formula	symmetry	system	method	remark	result	measured
MgSe6Zn5	R32	-	r2SCAN meta-GGA	-	theoretical minimum direct energy gap 1.102 eV	-
CsYbBr3	Pm-3m	-	HSE06 hybrid DFT	doubtful: two programs disagree under PBEsol; 4f levels left out	theoretical minimum direct energy gap 5.827 eV	-
AlGa3S4Br4	Cm	on the lattice of AlGa3S4I4	HSE06+D3	-	theoretical minimum direct energy gap 3.599 eV; hole conductivity effective mass (directional harmonic mean) 1.563 m0	-
O4PbPt	I41md	at the lattice parameters of SnPtO4	B3PW91	-	theoretical minimum direct energy gap 2.721 eV	-
Cs2Ge2Se5	P21/c	-	r2SCAN meta-GGA	-	theoretical minimum direct energy gap 2.357 eV	-
Ba2BiO6Ta	Pmm2	-	rSCAN	-	theoretical minimum direct energy gap 2.608 eV	Ba2BiO6Ta (R-3): band gap = 3.2 eV (film, 40 nm, optical absorption)
Ga5H9	I4mm	-	evGW0@r2SCAN	-	theoretical minimum direct energy gap 5.088 eV; median of the optical transition energies 8.122 eV	-
C7H6FN3O4S2	P1	-	TASK	-	theoretical minimum direct energy gap 4.247 eV	-